Crystal & Symmetry & Case & Theory & Atomic volume [A^3/atom] & expt. \\
\hline
Ge2 N2 O1 & Cmc21, orthorhombic & ε_biax = -0.8% in the (001) plane & PET-OMat-S (machine-learned potential) & 14 & unstrained Ge2 N2 O1 (Cmc21): volume = 13.68 Å³/atom (diffraction) \\
Ti3HfCN3 & R3m & - & PBE & 10 & - \\
γ-silicon nitride & - & - & PET-OMAD-S (machine-learned potential) & 8 & Si3N4 (P63/m): volume = 10.42 Å³/atom (diffraction) \\
Cu2 F6 K1 Rb1 & Fm-3m, cubic & - & PBEsol & 13 & - \\